DFT results

orthorhombic germanous oxide [Pmn21] by rVV10 → theoretical minimum direct band gap 2.065 eV
La3In2Ge [P-3m1] by r2SCAN+SOC → atomic volume 29.2 Å³ per atom
Ta3Pb [P4/mmm] by HISS → lowest zone-center optical phonon frequency (negative if imaginary) 116.2 cm⁻¹
tetragonal Al2Ru2LaB [P4/mmm] by hybrid DFT (HSE06) → ΔEf -0.79 eV/atom
tetragonal IrMo2Si3 [P4/mmm] by hybrid DFT (HSE06) → atomic volume 13.4 Å³ per atom
cubic SnLa3O [Pm-3m], +0.8% biaxial strain parallel to (001) by WC → D(E) averaged from about 0.2 eV below to about 0.2 eV above EF 1.035 states/eV per atom
La2TeSeH2 [P-6m2] by DFT-PBEsol → bulk modulus K 73 GPa
tetragonal CdTi2 [I4/mmm] by DFT (r2SCAN) → D(E) averaged from about 0.2 eV below to about 0.2 eV above EF 0.559 states/eV per atom, average Fermi velocity 2.990 10⁵ m/s
hexagonal Nb2CN [P63/mmc] by DFT (r2SCAN) → D(E) averaged from about 0.2 eV below to about 0.2 eV above EF 0.355 states/eV per atom
cubic BiNa3S4 [I-43m], with the lattice vectors of Na3SbS4 by r2SCANh → theoretical minimum direct band gap 1.790 eV
trigonal GeBi4Te7 [P-3m1] by optB86b-vdW → theoretical band gap 0.41 eV [experimental value: band gap = 0.17 eV (layered, alternating Bi2Te3 quintuple and GeBi2Te4 septuple layers, PbBi4Te7 type, single crystal, 23 K, ARPES)]
tetragonal CoTa2 [I4/mcm], +2% (110) biaxial strain, out-of-plane dimension fixed by DFT-PBEsol → strain energy per atom 19.09 meV atom⁻¹, mean biaxial stress (tension positive) 9.576 GPa